Computed values

Compound  Space group  measured  Method  Atomic volume [Å3/atom]
NaHfTe2  No. 164  -  r²SCAN+rVV10  27.2
LaIn2Ge  No. 99  -  r2SCAN  26.2
SnSi7N10  No. 7  -  r2SCAN  11.9
RbLiZnH4  P21/m  -  r2SCAN  14.2
Rb3Ta2NCl10  I4/mmm  -  r²SCAN+rVV10  28.1
Ag2Te  Pmmn  Ag2Te (P21/c): volume = 22.56 Å³/atom (297 K, diffraction)  r2SCAN  24.4
RbNiNp2S4  No. 63  -  r2SCAN  24.0
Ni2IrPd  P4/mmm  -  r2SCAN  12.7
Ca8Rh2Ag  No. 8  -  r2SCAN  30.3
LiPa2UO8  No. 22  -  r2SCAN  12.6
ScPdZnIn  No. 216  -  r2SCAN  17.5
BiPd2Te2  No. 194  -  r²SCAN+rVV10  23.8
La12Co6Pd  No. 204  -  r2SCAN  27.0
Ti5AgZn4  No. 123  -  r2SCAN  15.7
BaZn  No. 194  -  r²SCAN+rVV10  39.0
C11H13FN2O5  No. 2  -  r²SCAN+rVV10  8.6
Pd5CuAl6  Cmmm  -  r2SCAN  14.0
CoPSe  No. 31  -  r2SCAN  14.9
Rb3Fe2H9  No. 194  -  r2SCAN  15.3
Tm3Ni7B2  P63/mmc  -  r2SCAN  12.7
Mg2Rh5GaP2  No. 127  -  r2SCAN  14.4
HgPtCl5  No. 15  -  r²SCAN+rVV10  24.3
BaPt2As2  No. 12  -  r2SCAN  22.9
Y2In2SeS3  No. 156  -  r²SCAN+rVV10  25.9